Formula, Symmetry, Case, lab value, Method, Remark, Result
Cs2SnCdBr3Cl3, Pmmm, -, -, DFT-PBEsol, -, theoretical density 4.203 g cm⁻³; average nearest-neighbor distance 2.918 Å; lattice parameter a 5.504 Å; lattice parameter b 5.679 Å; c lattice constant 10.65 Å; ⟨d⟩ from the Cd site to its 6 NNs 2.718 Å
rhombohedral Sb2 Se1 Te2, "R3m, no. 160", -, "Sb2 Se1 Te2 (alloy, R-3m): band gap 0.42 eV (98 K, FTIR)", PBE+D3(BJ), -, computed Eg (direct) 0.197 eV
rhombohedral Ga1 S3 Sb1, "R3c, no. 161", pressure: 0.5 GPa, -, DFT-PBE, -, computed band gap 0.80 eV
Cs4MnPd3F12, R-3m, -, -, PBE+U, -, largest atomic spin magnetic moment 4.530 Bohr magnetons
trigonal Ca3 I8 Sn1, "P3m1, no. 156", ε_biax = +1% in the (0001) plane, -, HSE06@PBE, -, computed band gap 2.71 eV
wurtzite CuCl, P63mc, -0.5% biaxial strain in the (0001) plane, unstrained CuCl (P63mc): volume 21.25 Å³/atom (diffraction), SevenNet-l3i5 (machine-learned potential), -, volume 19.6 Å³/atom
orthorhombic ordered TiSi0.5Ge1.5, "C222, no. 21", ε_biax = -2% in the (001) plane, -, MACE-MPA-0 (machine-learned potential), -, strain energy per atom 11.27 meV atom⁻¹; mean in-plane stress (negative in compression) -6.054 GPa
RhMn, Pm-3m, -, -, SCAN, doubtful, average Fermi velocity 3.864 10⁵ m/s
orthorhombic Cd1 S2 Se1 Zn2, "Imm2, no. 44", -, -, DFT-PBEsol, -, formation enthalpy -0.69 eV per atom
TiNbVN3, Imm2, -1.5% uniaxial strain along [100], -, DFT-PBE, -, longest Nb–neighbour distance in the first coordination sphere 2.210 Å; mean lateral strain ε_lat 0.401 %
Y3C2Br, P-3m1, "+1.5% biaxial strain in the (0001) plane, other dimensions held", -, DFT (LDA), without LO-TO splitting, ω_max(Γ) 532 cm⁻¹
HfGeS3Se, P3m1, -, -, PET-MAD-S 1.6+D3(BJ) (machine-learned potential), -, volume 21.8 Å³/atom